Simulation summary

Ti3Na2O7 in P2_1/m, #11 by r2SCAN → energy of formation -3.0 eV/atom; vs measured: formation enthalpy -3479.8 kJ/mol (monoclinic, 298.15 K)
IrRu2NbLu2 in P4/mmm, #123 by PBEsol → energy of formation -0.6 eV/atom
L12 Pt3Pd by r2SCAN+rVV10 → energy of formation 0.0 eV/atom
BiLaPbO4 in I4mm, #107 by r2SCAN → energy of formation -2.1 eV/atom
Ca3P2 in Pnma by r2SCAN+rVV10 → energy of formation -1.3 eV/atom; vs measured: Ca3P2 (phase not stated): formation enthalpy -120.5 kcal/mol, or -1.045 eV/atom
PdBaLi6 in Imm2, #44 by r2SCAN → energy of formation -0.1 eV/atom
PbHg2 in P6_222, #180 by r2SCAN → energy of formation 0.0 eV/atom
lenaite (FeAgS2) by r2SCAN+rVV10 → energy of formation -0.4 eV/atom
TmRh3B2 in P6/mmm by r2SCAN → energy of formation -0.8 eV/atom
Hg3PoF6 in P1, #1 by rev-vdW-DF2 → energy of formation -1.6 eV/atom
NaRbSiO3 in Pc, #7 by r2SCAN → energy of formation -2.5 eV/atom
InTl2KF6 in Fm-3m, #225 by HSE06 → energy of formation -2.4 eV/atom
Pb2TlSb in P4/nmm, #129 by r2SCAN → energy of formation 0.0 eV/atom
SnAu2Li in Pmmn, #59 by r2SCAN → energy of formation -0.4 eV/atom
Pt2LiSb in Fm-3m, #225 by r2SCAN → energy of formation -0.5 eV/atom
antifluorite Mg2Si by r2SCAN → energy of formation -0.2 eV/atom; vs measured: formation enthalpy -67 kJ/mol